{"compound": "AgZn", "space_group": "R3̄m, no. 166", "method": "MACE-MPA-0 (machine-learned potential)", "volume [Å³/atom]": 16.4, "experimental value": "AgZn (Pm-3m): volume 15.72 Å³/atom (diffraction)"}
{"compound": "CdHg2Zn3S6", "space_group": "Cm", "method": "SevenNet-l3i5+D3(BJ) (machine-learned potential)", "volume [Å³/atom]": 22.5}
{"compound": "CoWP", "space_group": "Pnma, no. 62", "system": "under uniaxial strain of +3% in the [010] direction", "method": "DFT (PBEsol)", "volume [Å³/atom]": 12.0}
{"compound": "TaV₂MoSe₆", "space_group": "R3, no. 146", "method": "DFT (PBE)", "remark": "doubtful", "volume [Å³/atom]": 20.4}
{"compound": "CaBAs", "space_group": "C2/m, no. 12", "system": "(001)-plane biaxial strain: -2.4%", "method": "DFT (r2SCAN)", "volume [Å³/atom]": 21.2}
{"compound": "PtPd2NiSi2", "space_group": "P-4m2", "system": "+1.5% biaxial strain in the (100) plane", "method": "DFT (PBEsol)", "volume [Å³/atom]": 14.7}
{"compound": "NbCr2Si6", "space_group": "C222", "method": "DFT (PBE)", "volume [Å³/atom]": 13.0}
{"compound": "Sn₄S₃Se₅", "space_group": "Cm, no. 8", "system": "(010)-plane biaxial strain: -3%", "method": "PET-OMAD-S+D3(BJ) (machine-learned potential)", "volume [Å³/atom]": 21.7}
{"compound": "Sr₂ZrSnO₆", "space_group": "P4/mmm, no. 123", "method": "MACE-MPA-0 (machine-learned potential)", "volume [Å³/atom]": 14.3}
{"compound": "In₅PAs₄", "space_group": "I4̄m2, no. 119", "system": "(001)-plane biaxial strain: +3%", "method": "DFT (PBE)", "volume [Å³/atom]": 29.7}
{"compound": "LaYO3", "space_group": "P3m1", "system": "+3% biaxial strain in the (10-10) plane", "method": "MACE-MPA-0+D3(BJ) (machine-learned potential)", "volume [Å³/atom]": 15.3}
{"compound": "Co₃NiSi₈", "space_group": "I4/mmm, no. 139", "system": "under uniaxial strain of +0.75% in the [110] direction", "method": "PET-OMat-S (machine-learned potential)", "volume [Å³/atom]": 12.9}
{"compound": "PbSnBr₆", "space_group": "R3, no. 146", "method": "PET-OMat-S+D3(BJ) (machine-learned potential)", "volume [Å³/atom]": 34.1}
{"compound": "La₂AgPb", "space_group": "P4/mmm, no. 123", "system": "pressurized to 6 GPa", "method": "DFT (PBE)", "volume [Å³/atom]": 27.1}
{"compound": "ZrSn₂SiO₈", "space_group": "P3m1, no. 156", "method": "SevenNet-0 (machine-learned potential)", "volume [Å³/atom]": 26.5}
{"compound": "AuTlTe₂", "space_group": "I4̄m2, no. 119", "system": "(001)-plane biaxial strain: -0.75%", "method": "DFT (r2SCAN)", "volume [Å³/atom]": 30.4}
{"compound": "WMoS2Se2", "space_group": "P-6m2", "system": "-1.5% biaxial strain in the (0001) plane", "method": "MACE-MPA-0+D3(BJ) (machine-learned potential)", "volume [Å³/atom]": 18.8}
{"compound": "D022 TaAl3", "space_group": "I4/mmm", "system": "at 4 GPa", "method": "SCAN", "volume [Å³/atom]": 15.1, "experimental value": "TaAl3 (I4/mmm) at ambient pressure: volume 15.75 Å³/atom (293 K, diffraction)"}
{"compound": "ScAl₂BN₄", "space_group": "Cm, no. 8", "system": "pressurized to 6 GPa", "method": "DFT (PBEsol)", "volume [Å³/atom]": 8.9}
{"compound": "ZrTaCSi", "space_group": "R3m, no. 160", "system": "pressurized to 4 GPa", "method": "PET-OMAD-S (machine-learned potential)", "volume [Å³/atom]": 14.3}
{"compound": "TaNbW₂", "space_group": "Pm, no. 6", "method": "PET-MAD-S 1.6 (machine-learned potential)", "volume [Å³/atom]": 16.9}
{"compound": "Sc2AlBi3", "space_group": "P-6m2", "method": "MACE-MPA-0 (machine-learned potential)", "volume [Å³/atom]": 27.9}
{"compound": "SnSiO₄", "space_group": "C222₁, no. 20", "system": "(001)-plane biaxial strain: +1%", "method": "PET-MAD-S 1.6 (machine-learned potential)", "volume [Å³/atom]": 16.6}
{"compound": "CaGe2", "space_group": "Cmmm", "method": "PET-OMat-S (machine-learned potential)", "volume [Å³/atom]": 23.6}
{"compound": "Mg₄HfSiO₈", "space_group": "C2/m, no. 12", "system": "pressurized to 8 GPa", "method": "DFT (r2SCAN)", "volume [Å³/atom]": 10.1}
{"compound": "VWN2", "space_group": "P-3m1", "method": "SCAN", "volume [Å³/atom]": 9.3}
{"compound": "AgCuAl", "space_group": "I4mm, no. 107", "system": "pressurized to 16 GPa", "method": "MACE-MPA-0 (machine-learned potential)", "volume [Å³/atom]": 13.1}
{"compound": "Cs₂NaLaCl₆", "space_group": "P4/mmm, no. 123", "system": "pressurized to 2 GPa", "method": "DFT (PBEsol)", "volume [Å³/atom]": 30.2}
{"compound": "MgCdSn₂O₆", "space_group": "R3, no. 146", "system": "pressurized to 8 GPa", "method": "SevenNet-l3i5 (machine-learned potential)", "volume [Å³/atom]": 11.9}
{"compound": "LiIn", "space_group": "R3̄m, no. 166", "method": "PBE+D3", "volume [Å³/atom]": 20.9, "experimental value": "LiIn (Fd-3m): volume 19.53 Å³/atom (diffraction)"}
{"compound": "MnFe₃Pt₂Pd₂", "space_group": "Pmmm, no. 47", "method": "MACE-MPA-0 (machine-learned potential)", "volume [Å³/atom]": 14.1}
{"compound": "In₄GaAsSb₄", "space_group": "R3̄m, no. 166", "method": "DFT (r2SCAN)", "volume [Å³/atom]": 26.2}